DFT results

γ-Mg₂O₄Si; PBE; calculated smallest direct gap: 4.522 eV; vs measured: Mg2O4Si (forsterite, Pnma): optical gap 7.5 eV (single crystal, onset of absorption, possibly excitonic, band gap may be higher, optical transmission)
L21 InNi₂Zr; LDA (VWN)+SOC; density of states within about 0.2 eV of the Fermi level: 0.801 states/eV per atom; mean Fermi velocity: 3.383 10⁵ m/s
3R-CaSi2 (R-3m), at 4 GPa; PBEsol (remark: doubtful); Drude plasma energy (in the basal plane): 2.225 eV
CrB-type BNb; PBEsol; volume: 11 Å³/atom; vs measured: volume 11.39 Å³/atom (diffraction)
zinc-blende GaP (F4̄3m), on the lattice of AlP; PBEsol; mean electron mass: 0.32 m_e; vs measured: GaP (F-43m): electron mass 0.25 m_e (n-type, cyclotron mass, B along [100], pulsed-field cyclotron resonance)
trigonal CdSb₂Zn₂ (P3̄m1); PBEsol; bulk modulus: 55 GPa
tetragonal Al₃Cu₂Ir (P4/mmm); PET-OMAD-S (machine-learned potential); shear modulus (Hill average): 50.23 GPa; Young's modulus (Hill average): 135.7 GPa; elastic constant C11: 170.7 GPa; elastic constant C12: 144.2 GPa; elastic constant C13: 132.8 GPa; elastic constant C33: 202.1 GPa
tetragonal ordered Si₀.₅Ge₀.₂₅Sn₀.₂₅ (P4̄m2), -1% biaxial strain in the (001) plane; WC; energy relative to the unstrained cell: 1.889 meV/atom; mean in-plane stress, positive in tension: -1.254 GPa
orthorhombic CuIrNb₂ (Pmm2); PBEsol; volume: 15 Å³/atom
tetragonal B₃N₂P (I4̄m2), -1% biaxial strain in the (100) plane; GFN1-xTB (tight binding); energy relative to the unstrained cell: 3.469 meV/atom; mean in-plane stress, positive in tension: -7.231 GPa
trigonal BeS₂Sn (P3m1); PBEsol; energy of formation: -0.6 eV/atom
Ti2TaWN2 (P4mm); PBEsol; lowest optical phonon at the zone centre (negative if imaginary): 77.96 cm⁻¹
Hf3NbC4 (Pm-3m); PBEsol; bulk modulus: 272 GPa
orthorhombic CSi₂Sn (Fmm2), +1% uniaxial strain along [001]; rev-vdW-DF2; energy relative to the unstrained cell: 0.891 meV/atom; uniaxial stress, positive in tension: 1.495 GPa
hexagonal B₂Ti; r2SCAN; resistivity from phonons at 300 K (in the basal plane): 6.396 μΩ cm; resistivity from phonons at 300 K (along c): 8.075 μΩ cm; electron-phonon coupling constant λ: 0.126; electrons' mean free path at 300 K: 37.44 nm; vs measured: resistivity 7 μΩ cm, resistivity 6.5 μΩ cm (single crystal, along c, 293 K)
trigonal C₃Nb₂Ta (P3̄m1); r2SCAN; volume: 11 Å³/atom